Computed values

DFT-r2SCAN gives alpha-Ta$_2$SrO$_6$ a volume of 13.2 Å3/atom. As measured, it has a volume of 13.12 Å³/atom (diffraction).
r²SCAN+U+rVV10 gives TcMnI$_6$ (space group R3) a volume of 35.7 Å3/atom.
DFT-r2SCAN predicts that BiZrCs$_2$As (space group C2/m) has a volume of 44.9 Å3/atom.
DFT-r2SCAN gives TiO$_2$(B) (space group C2/m) a volume of 12.0 Å3/atom. Measurements on TiO2 (P42/mnm) find a volume of 10.41 Å³/atom (diffraction).